First-principles data

HSE06 predicts that TaNbVWTe8 (space group Cm) (+3% biaxial strain in the (100) plane) (remark: doubtful) has a net spin moment of 0.23 μB per atom. PBEsol predicts that CrPt₃ (space group I4/mmm, tetragonal) (in the unit cell of CrAu₃) has a net spin moment of 0.65 μB per atom. When CrPt3 (Pm-3m) is measured, the net moment is 0.63 μB/atom (from the magnetisation, on an annealed alloy). BEEF-vdW gives CrCo₂Ir₂ZnGa₂ (space group P4mm, tetragonal) a net spin moment of 0.36 μB per atom. HSE06 gives LuFeNO (space group P4/mmm, tetragonal) (spiral order, spins rotating in 90° steps) a net spin moment of 0.00 μB per atom.